{"compound": "RuFeSi(100) surface", "space_group": "#63", "system": "3.8 Å film", "method": "SevenNet-l3i5 (machine-learned potential)", "specific surface energy [J/m^2]": 2.77}
{"compound": "CaGe2O5", "space_group": "P-1", "system": "Ta substituting for Ca, 1 in 4", "method": "HSE", "substitution energy E_sub [eV]": 5.09}
{"compound": "PdNb₂S₂Se₄", "space_group": "#12", "method": "rVV10", "min. optical phonon freq. at Γ (imag. as negative) [cm⁻¹]": 67.32}
{"compound": "NbPdZn₂", "system": "(110) thin film, about 8 Å thick (on the ordered crystal's own axes)", "method": "HSE", "density of states N(E) averaged over approximately EF ± 0.2 eV [states/eV per atom]": 0.500}
{"compound": "MgY₃Ir₂", "space_group": "#123", "method": "PET-MAD-S 1.6 (machine-learned potential)", "volume [Å^3/atom]": 22.6}
{"compound": "InSbS₃", "space_group": "#12", "method": "DFT-LDA", "conduction-band effective mass [m_0]": 0.33}
{"compound": "ZrPt₅Zn₄", "space_group": "#123", "method": "r²SCAN", "calculated band-gap energy [eV]": 0.00}
{"compound": "In2GaP2Sb", "space_group": "Cm", "system": "(010) surface, 6.3 Å film", "method": "HSE", "average nearest-neighbour interatomic distance [Å]": 2.473, "film thickness measured between the outermost atomic centers [Å]": 5.048, "shortest nearest-neighbor distance [Å]": 2.321}
{"compound": "β-Ti₃Au", "space_group": "#223", "method": "r2SCAN+SOC", "density of states N(E) averaged over approximately EF ± 0.4 eV [states/eV per atom]": 0.997}
{"compound": "Hf₂PbC MAX phase", "method": "optB88-vdW", "density of states N(E) averaged over approximately EF ± 0.4 eV [states/eV per atom]": 0.375}
{"compound": "CoAg", "space_group": "#164", "method": "EAM (force field)", "VRH shear modulus G [GPa]": 47.12, "Hill-averaged Young's modulus [GPa]": 127.2, "elastic stiffness coefficient c11 [GPa]": 211.1, "elastic stiffness coefficient c12 [GPa]": 120.9, "elastic stiffness coefficient c13 [GPa]": 94.59, "elastic stiffness coefficient c33 [GPa]": 227.9}
{"compound": "HfZr₄Zn(110) surface", "space_group": "#123", "system": "8.9 Å film", "method": "SOGGA", "remark": "doubtful: it includes the strain energy of another functional's geometry", "specific surface energy [J/m^2]": 1.77}
{"compound": "SrZnO₂", "space_group": "#152", "method": "r2SCAN+D3(BJ)", "volume [Å^3/atom]": 15.0, "observed": "SrZnO2 (Pnma): volume = 13.90 Å³/atom (diffraction)"}
{"compound": "Hf₅N₄(101) surface", "space_group": "#87", "system": "11.5 Å film", "method": "GGA-PBEsol", "specific surface energy [J/m^2]": 2.49}
{"compound": "ScPt2Zn2Ga2", "space_group": "R-3m", "method": "GGA-PBEsol", "density of states N(E) averaged over approximately EF ± 0.2 eV [states/eV per atom]": 0.451, "VRH shear modulus G [GPa]": 30.76, "Hill-averaged Young's modulus [GPa]": 85.76, "elastic stiffness coefficient c11 [GPa]": 201.8, "elastic stiffness coefficient c12 [GPa]": 130.0, "elastic stiffness coefficient c13 [GPa]": 82.87}
{"compound": "CaY₂Au₃", "space_group": "#123", "method": "WC", "density of states N(E) averaged over approximately EF ± 0.2 eV [states/eV per atom]": 0.677}
{"compound": "HfCoSi₃(010) surface", "space_group": "#65", "system": "10.2 Å film", "method": "BEEF-vdW", "work function φ [eV]": 5.30}
{"compound": "MgCd2ZnTe3S", "space_group": "Cm", "method": "HSE03", "calculated band-gap energy [eV]": 1.64}
{"compound": "YAgS₂(11-20) surface", "space_group": "#156", "system": "6.0 Å film", "method": "r2SCAN+D3(BJ)-ATM", "EA [eV]": 2.99}
{"compound": "CaAl₂B₂O₇", "space_group": "#155", "system": "Sn-for-Al substitution, 1 in 8", "method": "HISS", "remark": "doubtful: the cell isn't fully relaxed", "calculated largest eigenvalue gap in the neighborhood of the Fermi level [eV]": 2.820, "calculated energy gap between occupied and unoccupied states [eV]": 2.498, "net μ_spin per cell [μ_B]": 1, "largest single-site spin moment (m_max) [μ_B]": 0.193}
{"compound": "Ir₅GaAl₄", "space_group": "#123", "system": "neutral Ir vacancy (site 2 of 3), 40-atom cell", "method": "GGA-PBEsol", "density of states N(E) averaged over approximately EF ± 0.4 eV [states/eV per atom]": 0.250}
{"compound": "Ni3Sn", "space_group": "P63/mmc", "system": "Be substituting for Sn, 1 in 6", "method": "r²SCAN", "substitution energy E_sub [eV]": 0.60}
{"compound": "PdCuAl₂", "space_group": "#123", "system": "neutral antisite Cu on the Pd sublattice, 32-atom cell, from the pure elements", "method": "GGA-PBEsol", "defect formation energy [eV]": 1.50}
{"compound": "Zn₄Se₃Te", "space_group": "#121", "system": "neutral antisite Se on the Te sublattice, 32-atom cell, from the pure elements", "method": "GGA-PBEsol", "defect formation energy [eV]": -0.57}
{"compound": "Na₃Sr₃La₃O₂F₁₆", "space_group": "#1", "system": "far pair", "method": "GGA-PBEsol", "remark": "doubtful: the reference from which the result counts may be unsound", "E_int of the pair (< 0 for attraction) [eV]": -0.081}
{"compound": "MgCu₂O₃", "space_group": "#59", "system": "Na-for-Cu substitution, 25% Na", "method": "PBEsol+DMFT", "maximum long-time d-shell magnetic moment in the paramagnetic phase [μ_B]": 0.587, "highest instantaneous on-site magnetic moment of the d electrons [μ_B]": 0.915}
{"compound": "Ag₄Al₃", "space_group": "#71", "system": "neutral N interstitial, 35-atom cell, Ag-rich", "method": "HSE", "remark": "doubtful: it includes the strain energy of another functional's geometry", "defect formation energy [eV]": 0.49}
{"compound": "Sr₂CaWN₄", "space_group": "#31", "system": "Nb-for-W substitution, 1 in 4", "method": "r²SCAN", "calculated largest eigenvalue gap in the neighborhood of the Fermi level [eV]": 2.289, "calculated energy gap between occupied and unoccupied states [eV]": 0.057}
{"compound": "WTe2", "space_group": "P-6m2", "system": "sheet, 2 layers", "method": "r2SCAN+rVV10", "ionization potential (IP) [eV]": 4.89}
{"compound": "La₂MnIr₃", "space_group": "#166", "system": "neutral Ir vacancy, 24-atom cell, from the pure elements", "method": "optB86b-vdW", "remark": "doubtful: it includes the strain energy of another functional's geometry", "defect formation energy [eV]": 2.58}
{"compound": "Ga3Al2NP4", "system": "(010) film, about 8 Å thick (on the ordered crystal's own axes), with Sb for the outermost P", "method": "HSEsol", "EA [eV]": 3.73}
{"compound": "Li₂PdI₆", "system": "Mg-for-Li substitution in a sheet, 1 in 8", "method": "HISS", "EA [eV]": 5.69}